Simulation summary

PBE gives SnTl2S3 in C2/m a formation enthalpy of -0.40 eV/atom. r²SCAN gives fcc aluminum an orientation-averaged shear modulus G of 43.4 GPa, an effective isotropic Young modulus Y of 113 GPa, a Poisson's ratio (polycrystalline average) of 0.299, an elastic constant C11 of 144 GPa, an elastic constant C12 of 68.1 GPa and an elastic constant C13 of 68.1 GPa. In the lab, it shows a shear modulus of 25 GPa (fcc, 298 K), a Young's modulus of 68.9 GPa (wire), a Poisson's ratio of 0.33 (>99.5% pure), a C11 of 108 GPa (fcc) and a C12 of 61.3 GPa (cubic, single crystal, 298 K). G0W0 from r2SCAN, plus r2SCAN's shift by spin-orbit coupling gives TlCl in Pm-3m (on the r2SCAN+rVV10 structure) a calculated electronic band gap of 3.16 eV. In experiments on it, the band gap is 3.22 eV (indirect). r2SCAN0 predicts that Rb3Sb2Br9 in P-3m1 has an a of 7.865 angstrom and a c of 9.666 angstrom. Measurements on it find a = 7.939, c = 9.718 Å (diffraction). RPBE predicts that niobium in Im-3m has an elastic constant C33 of 236 GPa, an elastic constant C44 of 16.9 GPa and an elastic constant C66 of 16.9 GPa. As measured, it has a C44 of 28.7 GPa (single crystal, 300 K). LC-ωPBE predicts that PbFCl-type bismuth oxybromide (after r2SCAN+rVV10 structural relaxation) has a calculated electronic band gap of 7.66 eV. Experimentally, it has a band gap of 2.75 eV. r2SCANh predicts that Na2In2GeSe6 in Cc has a formation enthalpy of -0.88 eV/atom. QSGW predicts that zinc-blende BeSe in F-43m (on the r2SCAN structure) has a calculated smallest direct gap of 6.48 eV. In experiments on it, the smallest direct gap is 5.5 eV (zincblende, direct gap at zone centre). optB86b-vdW gives antimony arsenide in R3m an atomic volume of 26.1 A^3/atom. Measurements on SbAs (R-3m) find a volume of 25.35 Å³/atom (diffraction). revPBE gives inverse spinel magnesium indium sulfide in Imma an atomic volume of 23.4 A^3/atom. As measured, MgIn2S4 (Fd-3m) has a volume of 21.80 Å³/atom (diffraction). RPBE predicts that CuY in Pm-3m has a formation enthalpy of -0.26 eV/atom. In the lab, it shows a formation enthalpy of -0.2 eV/atom. HSE06 predicts that B1 potassium chloride (remark: without LO-TO splitting) has an ω_max(Γ) of 131 cm⁻¹. In experiments on KCl (Fm-3m), the highest zone-centre phonon is 145.4 cm⁻¹.